DFT results

CaNi₂SbBi [#129]
functional: GGA-PBE
heat of formation: -0.39 eV/atom

SrNi₂As₂ [#139], under biaxial strain of +3% in the (001) plane, other dimensions fixed
functional: LDA
mean density of states in a window of roughly ±0.2 eV centred on EF: 0.638 states/eV per atom

SrPb₂Cr₃O₉ [#42]
functional: PBE+U
maximum local spin moment: 2.850 Bohr magnetons

PtSeTe [#156], -1% uniaxial strain parallel to [11̄00]
functional: r2SCAN+D3(BJ)
a: 3.877 Å
length of lattice vector c: 5.125 Å
crystallographic density Dx: 9.929 g/cc
avg. NN distance rNN: 2.594 Å
minimum first-shell distance around Se: 2.573 Å
maximum first-shell Se–neighbour separation r_max: 2.583 Å

ThAu₂ [#191], under 6 GPa pressure
functional: r²SCAN
mean density of states in a window of roughly ±0.2 eV centred on EF: 0.541 states/eV per atom
average Fermi velocity: 5.391 10⁵ m/s

CdHgTe2 [P-4m2]
functional: HSE
calculated electronic band gap: 0.58 eV

AlB₅N₆ [#156], +2% uniaxial strain parallel to [11̄00]
functional: GFN1-xTB (tight binding)
atomic volume: 6.9 Å^3/atom

gaspéite (NiCO₃), +2% uniaxial deformation along [112̄0], cell otherwise fixed
functional: r²SCAN
remark: doubtful
effective mass of electrons: 5.09 m_e

wurtzite GaAs
functional: GFN1-xTB (tight binding)
Hill-averaged shear modulus GH: 28.91 GPa
Hill-averaged Young's modulus: 73.67 GPa
C11: 96.61 GPa
C12: 36.65 GPa
C13: 26.46 GPa
C33: 117.3 GPa
experimental value: GaAs (F-43m): shear modulus 46.6 GPa, Young's modulus 123 GPa

10H-SiC [P3m1], +2.4% biaxial strain in the (0001) plane
functional: HSE06@PBE
calculated smallest direct gap: 4.122 eV
experimental value: unstrained SiC (cubic, F-43m): smallest direct gap 6.0 eV (300 K)

ordered Hf₀.₂₅Zr₀.₇₅Se₂ [#164], (0001) in-plane biaxial strain of +0.8%
functional: PBE+D3(BJ)
remark: without LO-TO splitting
top zone-centre optical mode: 251 cm^-1

Sr₂RuNbO₆ [#123], (001) in-plane biaxial strain of -1.5%
functional: GGA-PBE
remark: doubtful
net magnetic moment μ: 0.11 Bohr magnetons per atom